DFT results

| compound | space group | system | observed | functional | remark | result |
|---|---|---|---|---|---|---|
| P-3m1 MgCl2(0001) on P-3m1 CaZn2As2(0001) | - | - | - | r2SCAN+rVV10 with HSE06 band edges | - | ΔE$_v$ (MgCl$_2$ relative to CaZn$_2$As$_2$) -4.71 eV; ΔE$_c$ (MgCl$_2$ relative to CaZn$_2$As$_2$) 1.07 eV |
| single-layer SnSe contacted by RuO$_2$ (110) | - | - | - | r2SCAN+rVV10 | the sheet didn't stay whole | work of adhesion W$_{adh}$ for rigid separation 1.49 J/m2; equilibrium interlayer distance d$_{eq}$ 1.77 angstrom; contact work function 5.45 eV; vacuum level shift on adding the 2D layer -0.850 eV |
| NiSb (10$\bar{1}$1)/cubic ZnS (110) stack | - | - | - | r2SCAN+rVV10 | - | minimum interfacial distance 2.17 angstrom; interface dipole potential -0.233 eV |
| Fm-3m NaBr(100) on R3m InSe(0001) | - | - | - | r2SCAN+rVV10 | - | work of separation W$_{sep}$ 0.182 J/m2; minimum interfacial distance 3.49 angstrom; interface dipole potential 0.0245 eV |
| F-43m AlAs(110) on C2/c Nb2O5(100) | - | - | - | r2SCAN+rVV10 with HSE06 band edges | - | ΔE$_v$ (AlAs relative to Nb$_2$O$_5$) 2.90 eV; ΔE$_c$ (AlAs relative to Nb$_2$O$_5$) 0.775 eV |
| NbW$_9$ | P2/m | (11$\bar{2}$) surface | - | r²SCAN | - | work function Φ 4.77 eV |
| Fe (110)/AlF$_3$ (10$\bar{1}$4) stack | - | - | - | r2SCAN+rVV10 | - | minimum interfacial distance 2.15 angstrom; interface dipole potential -1.85 eV |
| NiSi$_2$ (110)/BaSnO$_3$ (100) stack | - | - | - | r2SCAN+rVV10 | - | minimum interfacial distance 1.69 angstrom; interface dipole potential 0.410 eV |
| Fm-3m BaF2(110) on Fm-3m PbF2(110), fit 2 | - | - | - | r2SCAN+rVV10 | - | work of separation W$_{sep}$ 1.02 J/m2; minimum interfacial distance 2.58 angstrom; interface dipole potential -1.05 eV |
| In0.5625Ga0.4375As/In0.25Ga0.75As0.6875Sb0.3125 on InP(001) | - | - | - | HSE06 with spin–orbit coupling | - | ΔE$_c$ (In$_{0.25}$Ga$_{0.75}$As$_{0.6875}$Sb$_{0.3125}$ relative to In$_{0.5625}$Ga$_{0.4375}$As) 0.244 eV; ΔE$_v$ (In$_{0.5625}$Ga$_{0.4375}$As relative to In$_{0.25}$Ga$_{0.75}$As$_{0.6875}$Sb$_{0.3125}$) -0.295 eV; calculated bandgap of In$_{0.5625}$Ga$_{0.4375}$As 0.601 eV; calculated bandgap of In$_{0.25}$Ga$_{0.75}$As$_{0.6875}$Sb$_{0.3125}$ 0.550 eV |
| K in Ag at 500 K | - | - | - | r²SCAN | - | Gibbs free energy of grain boundary segregation -0.813 eV; solute segregation energy at the strongest trapping site -0.980 eV; misfit volume ΔV 15.1 Å^3 |
| Ti$_2$AlN | P4/nmm | - | - | r²SCAN | - | adhesion work on the Mg(0001) surface (r2SCAN meta-GGA) 1.45 J/m2 |
| cubic CuI (100)/NdSe$_2$ (100) heterostructure | - | - | - | r2SCAN+rVV10 with HSE06 band edges | 4f levels left out | ΔE$_v$ (CuI relative to NdSe$_2$) -0.0669 eV; ΔE$_c$ (CuI relative to NdSe$_2$) 2.04 eV |
| LaPb$_3$ (111)/Ge (111) stack | - | - | - | r2SCAN+rVV10 | this method failed a lab check: work of separation | work of separation W$_{sep}$ 1.73 J/m2 |
| NbP | I41md | - | bulk modulus 207 GPa (synchrotron XRD in a diamond anvil cell) | r²SCAN | - | compression modulus 195 GPa |
| Ag (111)/B$_6$P (0001) stack | - | - | - | r2SCAN+rVV10 | - | minimum interfacial distance 2.19 angstrom; interface dipole potential -0.726 eV |
| Ca4Au2O9 | P-3c1 | - | - | r²SCAN | - | average volume per atom 13.7 Å³/atom |
| interface of ZnTe with MgS on Zn$_{0.5625}$Cd$_{0.4375}$Se(110) | - | - | - | HSE06 with spin–orbit coupling | - | ΔE$_c$ (MgS relative to ZnTe) -0.346 eV; ΔE$_v$ (ZnTe relative to MgS) 2.54 eV; calculated bandgap of ZnTe 1.84 eV; calculated bandgap of MgS 4.03 eV |
| Sm (0001)/CaSe (100) stack | - | - | - | r2SCAN+rVV10 | this method failed a lab check: work of separation | work of separation W$_{sep}$ 0.935 J/m2 |
| hexagonal MoS$_2$ (0001)/PtS (112) heterostructure | - | - | - | r2SCAN+rVV10 with HSE06 band edges | - | ΔE$_v$ (MoS$_2$ relative to PtS) -0.162 eV; ΔE$_c$ (MoS$_2$ relative to PtS) -0.282 eV |
| BaO (100)/Sm$_2$O$_2$Te (102) stack | - | - | - | r2SCAN+rVV10 | - | work of separation W$_{sep}$ 0.922 J/m2; minimum interfacial distance 2.33 angstrom; interface dipole potential -1.52 eV |
| TiO$_2$ (100) [P4$_2$/mnm]/monoclinic Ga$_2$O$_3$ (100) stack | - | - | - | r2SCAN+rVV10 | - | work of separation W$_{sep}$ 0.714 J/m2; minimum interfacial distance 1.92 angstrom; interface dipole potential 0.551 eV |
| Si0.0625Ge0.9375/Si0.78125Ge0.21875 on Si0.375Ge0.625(001) | - | - | - | HSE06 with spin–orbit coupling | - | ΔE$_c$ (Si$_{0.78125}$Ge$_{0.21875}$ relative to Si$_{0.0625}$Ge$_{0.9375}$) -0.536 eV; ΔE$_v$ (Si$_{0.0625}$Ge$_{0.9375}$ relative to Si$_{0.78125}$Ge$_{0.21875}$) 0.555 eV; calculated bandgap of Si$_{0.0625}$Ge$_{0.9375}$ 0.769 eV; calculated bandgap of Si$_{0.78125}$Ge$_{0.21875}$ 0.789 eV |
| Fm-3m MgO(100) on F-43m InSb(100) | - | - | - | r2SCAN+rVV10 | - | work of separation W$_{sep}$ 0.451 J/m2; minimum interfacial distance 2.35 angstrom; interface dipole potential -1.38 eV |